Computed values

## C6H6In2Cl2Se4 in P-1, P = 1 GPa
r2SCAN+D3(BJ) results
CBM effective mass: 0.99 m_e

## Hf-Fe-Al compound HfFe2Al in Fm-3m, +1% uniaxial deformation along [110]
HISS results
calculated energy band gap: 0.00 eV

## C14H18Ag2Cl4N2 in C2/m
r2SCAN+D3(BJ) results
cell volume per atom: 11.1 A^3/atom

## Mn-Pt compound Mn3Pt in P-4m2, ε_biax = +3% in the (100) plane
DFT (r2SCAN) results
N(E) within ~0.4 eV of EF: 0.583 states/eV per atom
largest local spin magnetic moment μ_spin: 3.494 Bohr magnetons
measured: unstrained Mn3Pt (phase not stated): ordered moment 3 μB (for Mn, triangular structure, neutron diffraction)

## ScIn3C3 (scandium indium carbide) in P63/mmc
DFT (r2SCAN) results
cell volume per atom: 15.5 A^3/atom

## TiNiGe (titanium nickel germanide) in P-62m
PET-OMat-S (machine-learned potential) results
bulk elastic modulus: 153 GPa

## hafnium triselenide in Cmcm
r2SCAN+D3(BJ) results
ΔEf: -1.18 eV/atom

## Al4Ru6SiGe in C2/m, +0.5% uniaxial deformation along [100]
SevenNet-0 (machine-learned potential) results
cell volume per atom: 13.4 A^3/atom

## Ni-Ag compound Ni3Ag7 in C2/m
DFT (PBEsol) results
ΔEf: 0.19 eV/atom

## Hg2SeTe in Pmmn
DFT (r2SCAN) results
cell volume per atom: 26.1 A^3/atom

## CdHgGe2P3As in P1
MACE-MPA-0 (machine-learned potential) results
cell volume per atom: 23.8 A^3/atom

## Ga3PAs2 in P-3m1
PET-OMat-S (machine-learned potential) results
bulk elastic modulus: 74 GPa

## CaFe3O4 (calcium iron oxide) in Pm-3m, uud spin arrangement
PBEsol+SOC results
N(E) within ~0.2 eV of EF: 1.275 states/eV per atom
largest local spin magnetic moment μ_spin: 3.545 Bohr magnetons
largest magnitude of the atomic orbital moment μL: 0.158 Bohr magnetons
energy relative to the FM-initialized state: 165.6 meV per Fe atom

## GaAlO3 (gallium aluminum oxide) in R3m
GW (G₀W₀@PBE) results
calculated Eg^dir: 5.044 eV
measured: GaAlO3 (alloy, R-3c): band gap 6.45 eV (film, XPS energy-loss onset)

## Ni-Rh-Al compound Ni2RhAl4 in R-3m
RPA@r2SCAN results
ΔEf: -0.72 eV/atom

## Ge4SeTe3 in Cm, (001)-plane biaxial strain: -3.6%, cell clamped out of plane
SG4 results
calculated energy band gap: 0.00 eV

## InSnCrCl6 in P3
rVV10 results
cell volume per atom: 25.3 A^3/atom

## Pt5NiZn4 in P4/mmm
DFT (r2SCAN) results
N(E) within ~0.2 eV of EF: 0.406 states/eV per atom
spin polarization around the Fermi energy: -28.63 %
largest local spin magnetic moment μ_spin: 0.928 Bohr magnetons

## Pb2ScBiO6 (lead scandium bismuth oxide) in Fm-3m
DFT (r2SCAN) results
CBM effective mass: 0.44 m_e

## Ru-Ir-Co compound RuIrCo in P3m1
PBEsol+SOC results
net magnetic moment μ: 0.50 μB per atom

## Ag7Tl in Fm-3m
r2SCAN+rVV10 results
cell volume per atom: 17.8 A^3/atom

## Mg-Pd-Sn compound MgPd5Sn in P4/mmm
HSEsol results
N(E) within ~0.2 eV of EF: 0.367 states/eV per atom

## Ti2GeN in R-3m
PET-MAD-S 1.6 (machine-learned potential) results
bulk elastic modulus: 153 GPa

## MnCo2Ir2ZnGa2 in P4mm
rVV10 results
remark: doubtful: it includes the strain energy of another functional's geometry
ΔEf: -0.22 eV/atom

## PbHOBr in P63mc
TASK results
calculated Eg^dir: 4.692 eV

## ZrTi3B2 (zirconium titanium boride) in P1, P1-type order, 46% pairs of dissimilar atoms
HISS results
calculated energy band gap: 0.00 eV

## Al4Au2PtPdLa2 in Amm2
PET-OMat-S (machine-learned potential) results
Hill-averaged shear modulus GH: 23.62 GPa
modulus of elasticity (Hill average): 65.48 GPa
Poisson's ratio from the Hill-averaged bulk and shear moduli: 0.386
vL (polycrystal): 3.822 km s⁻¹
isotropic aggregate VS: 1.648 km s⁻¹
Debye temperature (elastic): 202.1 K

## infinite-layer CuSrO2 in P4/mmm, -1.5% uniaxial deformation along [001]
DFT (r2SCAN) results
N(E) within ~0.2 eV of EF: 0.175 states/eV per atom
⟨vF⟩: 6.855 10⁵ m/s
strain energy: 1.578 meV per atom
uniaxial stress σ (positive in tension): -2.562 GPa

## Al3In2P4Sb in Imm2
MS2 results
remark: doubtful: it includes the strain energy of another functional's geometry
ΔEf: -0.43 eV/atom

## La6Sn3N2 (lanthanum tin nitride) in I4/mmm
DFT (r2SCAN) results
ΔEf: -1.19 eV/atom

## C4H10N2O4 in Pccn, ε_biax = -2% in the (010) plane
r2SCAN+D3(BJ)-ATM results
CBM effective mass: 3.11 m_e

## PbGe3Se2Te2 in Fmm2
DFT (r2SCAN) results
remark: doubtful
hole effective mass (harmonic mean over directions): 0.131 m_e